Computed values

At the r²SCAN level, Ir<sub>3</sub>RhSi<sub>4</sub>Y<sub>2</sub> [No. 115] shows a volume of 16.4 Å³ per atom.
At the r²SCAN level, CaMg2Sn2 [I4/mmm] shows a volume of 26.9 Å³ per atom.
According to r²SCAN, Ga<sub>2</sub>P<sub>2</sub>Sr [No. 194] has a volume of 22.4 Å³ per atom.
At the r²SCAN level, Ag<sub>3</sub>Au<sub>3</sub>Mg<sub>10</sub> [No. 189] shows a volume of 19.4 Å³ per atom.
According to r²SCAN+U, vanadium(III) orthophosphate (VPO<sub>4</sub>) [No. 62] has a volume of 11.0 Å³ per atom. In the lab, VPO4 (Cmcm) shows a volume of 10.65 Å³/atom (diffraction).
At the r²SCAN+rVV10 level, Rb2PbPuS4 [P2/m] shows a volume of 28.7 Å³ per atom.
According to r²SCAN, Na<sub>2</sub>O<sub>4</sub>Pu [No. 55] has a volume of 13.5 Å³ per atom.
At the r²SCAN level, Al<sub>4</sub>Au<sub>8</sub>Ca [No. 139] shows a volume of 17.7 Å³ per atom.
At the r²SCAN level, GeLaPdSn [No. 63] shows a volume of 23.5 Å³ per atom.
According to r²SCAN, Ca<sub>4</sub>GaPd<sub>3</sub> [No. 25] has a volume of 24.3 Å³ per atom.
At the r²SCAN+rVV10 level, As<sub>2</sub>Br<sub>2</sub>ClHg<sub>6</sub> [No. 2] shows a volume of 27.3 Å³ per atom.
According to r²SCAN, AuGe<sub>2</sub>Zr [No. 139] has a volume of 18.1 Å³ per atom.
According to r²SCAN, FePd3 [I4/mmm] has a volume of 14.4 Å³ per atom.
At the r²SCAN+rVV10 level, C<sub>6</sub>H<sub>8</sub>Cl<sub>2</sub>N<sub>4</sub>O<sub>8</sub> [No. 14] shows a volume of 9.8 Å³ per atom. Experiment gives it a volume of 10.38 Å³/atom (223 K, diffraction).
At the r²SCAN level, CoIn<sub>2</sub>Mg [No. 44] shows a volume of 20.4 Å³ per atom.
At the r²SCAN level, Ba<sub>2</sub>SrZn [No. 99] shows a volume of 46.8 Å³ per atom.
According to r²SCAN+U, NpPuO5 [C2/c] has a volume of 16.1 Å³ per atom.
According to r²SCAN, MnMoNb<sub>4</sub> [No. 123] has a volume of 16.4 Å³ per atom.
At the r²SCAN level, AuCu<sub>6</sub>Pt<sub>3</sub> [No. 11] shows a volume of 13.3 Å³ per atom.
At the r²SCAN level, Na<sub>5</sub>NbO<sub>5</sub> [No. 15] shows a volume of 13.9 Å³ per atom. Experiment gives Na5NbO5 (C2/c) a volume of 13.87 Å³/atom (diffraction).
According to r²SCAN, CuIn<sub>3</sub>Ti<sub>12</sub> [No. 123] has a volume of 17.8 Å³ per atom.
According to r²SCAN, DyErLi<sub>2</sub>S<sub>4</sub> [No. 10] has a volume of 20.1 Å³ per atom.
At the r²SCAN level, AgCa<sub>3</sub>Ni [No. 11] shows a volume of 26.9 Å³ per atom.
According to r²SCAN+U, AuCuNiO<sub>4</sub> [No. 74] has a volume of 11.2 Å³ per atom.
At the r²SCAN+rVV10 level, Dy<sub>2</sub>Rb<sub>3</sub>Se<sub>6</sub>Sm [No. 12] shows a volume of 30.4 Å³ per atom.
At the r²SCAN level, Cr<sub>4</sub>Mo [No. 87] shows a volume of 13.5 Å³ per atom.
At the r²SCAN level, Ru<sub>4</sub>TiV<sub>3</sub> [No. 47] shows a volume of 13.7 Å³ per atom.
At the r²SCAN+rVV10 level, LaSSeSr [No. 160] shows a volume of 27.5 Å³ per atom.
At the r²SCAN level, ScCrPd4Ga2 [P4/mmm] shows a volume of 15.1 Å³ per atom.
According to r²SCAN+rVV10, Ac<sub>4</sub>N<sub>2</sub>STe<sub>2</sub> [No. 12] has a volume of 29.2 Å³ per atom.
At the r²SCAN level, LaZn9Ga3 [C2/m] shows a volume of 16.5 Å³ per atom.
At the r²SCAN level, RuSnY [No. 62] shows a volume of 21.1 Å³ per atom.